| compound | symmetry | case | theory | remark | electron work function [eV] | observed |
|---|---|---|---|---|---|---|
| monoclinic TiMo₃S₆Se₂ | Cm, monoclinic | sheet, 2 layers | PBE+D3(BJ) | doubtful | 5.78 | - |
| platinum silicide | - | (010) film, about 7 Å thick, with Pd for the outermost Pt | DFT (r2SCAN) | - | 4.78 | - |
| (0001)-oriented hcp copper surface | - | 8.4 Å film | DFT (PBE) | - | 4.76 | Cu (Fm-3m): work function 4.7 eV (approximate value, photoelectric) |
| monoclinic NbW₂S₆ | Cm, monoclinic | sheet, 1 layer | DFT (LDA) | - | 6.06 | - |
| hexagonal niobium diselenide | P6₃/mmc, hexagonal | sheet, 3 layers | PBE+D3(BJ) | - | 5.56 | NbSe2 (P63/mmc): work function 5.9 eV |
| (100)-oriented monoclinic Pd₂GeSi surface | P2₁, monoclinic | 14.8 Å film | DFT (PBE) | - | 4.53 | - |
| (11-20)-oriented rhombohedral nickel trialuminide surface | R-3m, rhombohedral | 8.5 Å film | DFT (PBEsol) | - | 4.22 | - |
| (001)-oriented monoclinic TiGeSi surface | C2/c, monoclinic | 8.6 Å film | vdW-DF2 | - | 3.76 | - |
| (010)-oriented orthorhombic La₂HgPbSi₂ surface | Imm2, orthorhombic | 4.6 Å film | DFT (LDA) | doubtful | 3.09 | - |
| gray antimony (Sb) | - | (0001) face, 7.4 Å film | DFT (PBEsol) | - | 4.37 | Sb (R-3m): work function 4.7 eV |
| Ni₃Fe | - | (111) film, about 10 Å thick, with Pt for the outermost Ni | revPBE | - | 5.13 | - |
| (001)-oriented tetragonal tantalum disilicide surface | I4/mmm, tetragonal | 4.1 Å film | DFT (PBE) | - | 4.49 | TaSi2 (P6222): work function 4.71 eV (298 K) |
| TiPdSi2 | P21/m | (010) surface, 5.3 Å film | DFT (PBE) | - | 4.35 | - |
| rhombohedral FePTe₃ | R-3, rhombohedral | sheet, 2 layers | rev-vdW-DF2 | doubtful | 4.77 | - |
| (11-20)-oriented trigonal TaNb₃Mo₂ surface | P-3m1, trigonal | 4.6 Å film | DFT (PBE) | - | 4.51 | - |
| (001)-oriented monoclinic Ta₃Nb₂ surface | C2/m, monoclinic | 15.4 Å film | DFT (PBEsol) | - | 3.38 | - |
| RuAl2 | - | (10-10) film, about 15 Å thick ({211} on the underlying cubic axes) | DFT (PBE) | - | 4.27 | - |
| B2 NiAl | Pm-3m | (101) surface, 12.2 Å film | DFT (PBEsol) | - | 4.86 | NiAl (CsCl structure (B2), Pm-3m): work function 4.81 eV ((110) face, photoemission low-energy cutoff) |
| SnGeO₄ | - | (100) film, about 10 Å thick ({110} on the underlying tetragonal axes), with Se for the outermost O | revTPSS | doubtful | 4.93 | - |
| (110)-oriented cubic MoNiSi surface | F-43m, cubic | 9.9 Å film | DFT (r2SCAN) | - | 4.93 | - |
| (001)-oriented ullmannite-type NiSbSe surface | - | 6.0 Å film | DFT (PBEsol) | - | 4.59 | - |
| (101)-oriented tetragonal cupric oxide surface | P4₂/mmc, tetragonal | 5.1 Å film | DFT (r2SCAN) | - | 5.69 | CuO (C2/c): work function 5.34 eV (photoemission) |
| C | - | sheet | DFT (PBEsol) | - | 4.31 | - |
| CdI2-type iron(II) iodide | - | sheet, 1 layer | DFT (PBEsol) | - | 4.82 | - |
| CeHfN₂ | - | (110) film, about 7 Å thick ({100} on the underlying cubic axes) | DFT (LDA) | - | 2.16 | - |
| (11-20)-oriented AlB2-type tantalum diboride surface | - | 6.2 Å film | rSCAN | - | 4.94 | TaB2 (P6/mmm): work function 4.09 eV (298 K) |
| (11-20)-oriented trigonal TiNbAlC surface | P-3m1, trigonal | 6.1 Å film | DFT (PBE) | - | 3.32 | - |
| (110)-oriented orthorhombic TiVGe₄ surface | F222, orthorhombic | 6.4 Å film | DFT (PBEsol) | - | 4.43 | - |
| PdNiGeSi | P21/m | (010) surface, 3.4 Å film | DFT (PBEsol) | - | 4.64 | - |
| (11-20)-oriented NiAs-type nickel antimonide surface | - | 3.9 Å film | DFT (r2SCAN) | - | 4.42 | - |
| LuN | - | (001) film, about 10 Å thick, with La for the outermost Lu | DFT (r2SCAN) | - | 1.65 | - |
| (11-20)-oriented NiAs-type aluminum arsenide surface | P6₃/mmc, hexagonal | 7.5 Å film | DFT (PBEsol) | - | 5.39 | - |